r2SCAN meta-GGA run on Pt2CoRu5Al8 (I4/mmm), (100)-plane biaxial strain: +2% finished: lattice constant c = 24.12 Å, density = 8.929 g/cm³, mean distance to the nearest neighbour = 2.543 Å, shortest distance from Al to its first shell of neighbours = 2.506 Å, longest distance from Al to its first shell of neighbours = 3.314 Å, strain normal to the (100) plane = -1.337 %
r2SCAN meta-GGA run on Ti2ZnN (R-3m), uniaxially strained by +2.4% along [1-100] finished: lattice constant c = 19.83 Å, density = 5.540 g/cm³, mean distance to the nearest neighbour = 2.248 Å, shortest distance from Ti to its first shell of neighbours = 2.072 Å, longest distance from Ti to its first shell of neighbours = 2.103 Å, mean transverse strain = -0.566 %
r2SCAN meta-GGA run on ScPt5Sb (P4/mmm), +3.6% uniaxial strain along [100] finished: lattice constant c = 7.376 Å, density = 15.49 g/cm³, mean distance to the nearest neighbour = 2.710 Å, shortest distance from Sc to its first shell of neighbours = 2.784 Å, longest distance from Sc to its first shell of neighbours = 2.883 Å, mean transverse strain = -1.182 %
DFT (PBEsol) run on Fe3Pd5 (P4/mmm), -2.4% uniaxial strain along [100] finished: lattice constant c = 15.08 Å, density = 10.83 g/cm³, mean distance to the nearest neighbour = 2.615 Å, shortest distance from Fe to its first shell of neighbours = 2.610 Å, longest distance from Fe to its first shell of neighbours = 2.699 Å, mean transverse strain = 0.691 %
HSE06 hybrid DFT run on Ga2Se2Te (I41md), +0.5% biaxial strain in the (100) plane finished: lattice constant c = 10.94 Å, density = 4.764 g/cm³, mean distance to the nearest neighbour = 2.459 Å, shortest distance from Ga to its first shell of neighbours = 2.432 Å, longest distance from Ga to its first shell of neighbours = 2.569 Å, strain normal to the (100) plane = -0.179 %; vs observed: unstrained Ga2Se2Te (I41md): a = 7.261, c = 10.72 Å (diffraction)
r2SCAN meta-GGA run on VSe (P63/mmc), -2.4% biaxial strain in the (10-10) plane (remark: not the ground state) finished: lattice constant c = 6.050 Å, density = 5.768 g/cm³, mean distance to the nearest neighbour = 2.646 Å, shortest distance from Se to its first shell of neighbours = 2.646 Å, longest distance from Se to its first shell of neighbours = 2.674 Å, strain normal to the (10-10) plane = 1.904 %; vs observed: unstrained VSe (NiAs type, P63/mmc): a = 3.58, c = 5.98 Å (composition may deviate from nominal)
r2SCAN meta-GGA run on NaCa3Ta4N8 (R-3m), uniaxially strained by -1.5% along [11-20] finished: lattice constant c = 16.80 Å, density = 8.556 g/cm³, mean distance to the nearest neighbour = 2.215 Å, shortest distance from Na to its first shell of neighbours = 2.438 Å, longest distance from Na to its first shell of neighbours = 2.451 Å, mean transverse strain = 0.298 %
r2SCAN meta-GGA run on MgScAl6 (P4/mmm), (001)-plane biaxial strain: +1% (remark: doubtful: the k-mesh, or the interpolation on it, may be too coarse) finished: lattice constant c = 4.074 Å, shortest distance from Mg to its first shell of neighbours = 2.897 Å, longest distance from Mg to its first shell of neighbours = 2.926 Å
r2SCAN meta-GGA run on C14 Nb2Co3Si (remark: doubtful: two programs disagree under PBEsol) finished: lattice constant c = 7.498 Å
r2SCAN meta-GGA run on CdZn2O3 (P3m1), (10-10)-plane biaxial strain: +2.25% finished: lattice constant c = 17.09 Å, density = 5.979 g/cm³, mean distance to the nearest neighbour = 2.026 Å, shortest distance from Cd to its first shell of neighbours = 2.171 Å, longest distance from Cd to its first shell of neighbours = 2.226 Å, strain normal to the (10-10) plane = -2.771 %
r2SCAN meta-GGA run on YPd5Al4 (P4/mmm), +1.5% uniaxial strain along [100] finished: lattice constant c = 15.92 Å, density = 7.795 g/cm³, mean distance to the nearest neighbour = 2.670 Å, shortest distance from Pd to its first shell of neighbours = 2.606 Å, longest distance from Pd to its first shell of neighbours = 3.155 Å
r2SCAN meta-GGA run on Ag2Co2TeO6 (C2/m) (remark: doubtful) finished: lattice constant c = 6.320 Å
DFT (PBEsol) run on hcp Ni (P63/mmc), -1% biaxial strain in the (10-10) plane finished: lattice constant c = 3.980 Å, density = 9.481 g/cm³, mean distance to the nearest neighbour = 2.419 Å, shortest distance from Ni to its first shell of neighbours = 2.419 Å, longest distance from Ni to its first shell of neighbours = 2.454 Å, strain normal to the (10-10) plane = 0.918 %; vs observed: unstrained Ni (fcc, Fm-3m): density 8880 kg/m³, or 8.88 g/cm³; unstrained Ni (α, hcp, P63/mmc): a = 2.495, c = 4.088 Å (298 K)
r2SCAN meta-GGA run on AgCuBi (I4/mmm), uniaxially strained by +1.2% along [100] finished: lattice constant c = 12.91 Å, density = 10.39 g/cm³, mean distance to the nearest neighbour = 2.732 Å, shortest distance from Ag to its first shell of neighbours = 2.658 Å, longest distance from Ag to its first shell of neighbours = 3.111 Å, mean transverse strain = -0.366 %
r2SCAN meta-GGA run on HfTiZr2Ta4Ge4 (P4mm), uniaxially strained by +1% along [100] finished: lattice constant c = 14.67 Å, density = 10.82 g/cm³, mean distance to the nearest neighbour = 2.744 Å, shortest distance from Hf to its first shell of neighbours = 2.793 Å, longest distance from Hf to its first shell of neighbours = 2.799 Å, mean transverse strain = -0.422 %
r2SCAN meta-GGA run on Ca6MoWO12 (R-3), uniaxially strained by +1% along [11-20] finished: lattice constant c = 10.96 Å, density = 4.221 g/cm³, mean distance to the nearest neighbour = 2.045 Å, shortest distance from W to its first shell of neighbours = 1.932 Å, longest distance from W to its first shell of neighbours = 1.935 Å, mean transverse strain = -0.311 %
HSE06+D3 run on C9H11NO3 (P1) (remark: doubtful: two programs disagree under rVV10) finished: lattice constant c = 7.374 Å; vs observed: a = 4.801, b = 6.552, c = 7.505 Å (single crystal, 173 K, single-crystal X-ray diffraction, on the paper's own axes)
r2SCAN meta-GGA run on VCo3 (P6_3/mmc), (10-10)-plane biaxial strain: -3% finished: lattice constant c = 11.64 Å, density = 9.380 g/cm³, mean distance to the nearest neighbour = 2.372 Å, shortest distance from V to its first shell of neighbours = 2.374 Å, longest distance from V to its first shell of neighbours = 2.485 Å, strain normal to the (10-10) plane = 2.036 %; vs observed: unstrained VCo3 (P63/mmc): a = 5.032, c = 12.27 Å (diffraction)
HSE06+D3 run on rhombohedral selenium (R-3), under 4.5 GPa finished: lattice constant c = 4.064 Å, density = 5.713 g/cm³, change in volume = -22.55 %; vs observed: Se (rhombohedral Se6 (cyclohexaselenium), R-3) at ambient pressure: density 4.71 g/cm³ (293 K, X-ray density, X-ray diffraction); Se (rhombohedral, R-3) at ambient pressure: c = 4.47 Å (X-ray diffraction)
r2SCAN meta-GGA run on GaB5P6 (P3m1), -1.5% biaxial strain in the (10-10) plane finished: lattice constant c = 16.33 Å, density = 3.413 g/cm³, mean distance to the nearest neighbour = 1.978 Å, shortest distance from B to its first shell of neighbours = 1.937 Å, longest distance from B to its first shell of neighbours = 2.001 Å, strain normal to the (10-10) plane = 0.503 %
DFT (PBEsol) run on Ti3MoRu3Co (P4mm), (100)-plane biaxial strain: +3% finished: lattice constant c = 12.61 Å, density = 8.689 g/cm³, mean distance to the nearest neighbour = 2.632 Å, shortest distance from Ru to its first shell of neighbours = 2.641 Å, longest distance from Ru to its first shell of neighbours = 3.339 Å, strain normal to the (100) plane = -2.223 %
r2SCAN meta-GGA run on Pd4Ag (R-3m), uniaxially strained by +2% along [11-20] finished: lattice constant c = 34.27 Å, density = 11.47 g/cm³, mean distance to the nearest neighbour = 2.766 Å, shortest distance from Pd to its first shell of neighbours = 2.762 Å, longest distance from Pd to its first shell of neighbours = 2.842 Å, mean transverse strain = -0.744 %
r2SCAN+D3(BJ) run on AuLi2S2 (I4/mmm) (remark: doubtful) finished: lattice constant c = 14.68 Å
r2SCAN meta-GGA run on Pt3AuZn4 (P4/mmm), uniaxially strained by +1.5% along [100] finished: lattice constant c = 14.02 Å, density = 14.81 g/cm³, mean distance to the nearest neighbour = 2.669 Å, shortest distance from Zn to its first shell of neighbours = 2.645 Å, longest distance from Zn to its first shell of neighbours = 2.915 Å, mean transverse strain = -0.570 %